## YTaO4 in P-4m2
GGA-PBEsol results
remark: doubtful
average electron effective mass: 0.65 m_e

## ordered SnS1.5Se0.5 in P3m1, No. 156
GW (G0W0@LDA) results
calculated direct band gap: 1.513 eV

## Mg5Zn2O7 in I4/mmm, No. 139
GGA-PBE results
a-axis length: 3.025 Å
c-axis length: 29.89 Å
mass per unit volume: 4.422 g/cc
mean nearest-neighbor separation: 2.125 Å
shortest Mg–neighbor distance in the first coordination shell: 2.105 Å
longest Mg bond length in the first coordination shell: 2.139 Å

## AlN, 2D form, +1.6% biaxial strain in its plane
HSE results
E_vac − E_VBM: 6.12 eV

## L10 NiFe in P4/mmm, No. 123, +1% biaxial strain in the (001) plane
EAM (force field) results
mean atomic volume: 11.4 Å³/atom
experimental value: unstrained NiFe (P4/mmm): volume = 11.49 Å³/atom (diffraction)

## Tl4C3 in R-3m, No. 166
GGA-PBEsol results
formation energy: 1.57 eV/atom

## SbBN2 in P-3m1, No. 164
DFT-LDA results
remark: doubtful: it includes the strain energy of another functional's geometry
formation energy: 0.26 eV/atom

## BaSeO in Cc
HSE06@PBE results
calculated direct band gap: 2.711 eV